Simulation summary

| crystal | symmetry | system | experiment | theory | remark | result |
|---|---|---|---|---|---|---|
| PbMnF5 | C2/c | - | - | PBE+U | - | heat of formation -2.77 eV/atom |
| AlSb | F-43m | - | formation enthalpy -50.4 kJ/mol, or -0.261 eV per atom | DFT (PBE) | - | heat of formation -0.19 eV/atom |
| MgAu | R-3m | - | - | DFT (PBEsol) | - | electronic DOS in a window of about ±0.2 eV centered on the Fermi energy 0.331 states/eV per atom; mean magnitude of the group velocity on the Fermi surface 10.54 10⁵ m/s |
| IrMoO5 | Amm2 | - | - | PET-OMat-S (machine-learned potential) | - | softest optical mode frequency at q = 0 (negative if unstable) 66.87 1/cm |
| CrNbVN3 | P-6 | - | - | LAK | - | electronic DOS in a window of about ±0.4 eV centered on the Fermi energy 0.233 states/eV per atom; spin polarization P close to the Fermi level 42.05 %; maximum local spin moment 1.932 Bohr magnetons |
| CdSnO3 | C2/m | -2% biaxial strain in the (010) plane | - | DFT (PBE) | - | strain energy E_s 7.347 meV atom⁻¹; average of the two in-plane principal stresses (tension taken as positive) -3.808 GPa |
| RuPt2 | P-3m1 | - | - | DFT (PBE) | - | V/N 15.0 Å^3/atom |
| FeCoSi2 | P2_1 | - | - | DFT (PBEsol) | - | V/N 10.7 Å^3/atom |
| ordered ZnSe0.25S0.75 | P-43m | at 15 GPa | - | DFT (LDA) | - | theoretical direct band gap 2.410 eV |
| SnO2 | P6_222 | - | - | rev-vdW-DF2 | doubtful | hole effective mass (harmonic mean over directions) 6.057 m_0 |
| ordered MoS0.5Se1.5 | P-6m2 | -1% biaxial strain in the (0001) plane | - | MACE-MPA-0+D3(BJ) (machine-learned potential) | - | strain energy E_s 3.090 meV atom⁻¹; average of the two in-plane principal stresses (tension taken as positive) -2.586 GPa |
| In3AlN3Sb | Pmm2 | +2.4% shear strain between [100] and [001] | - | DFT (PBE) | - | theoretical band gap E_g 0.00 eV |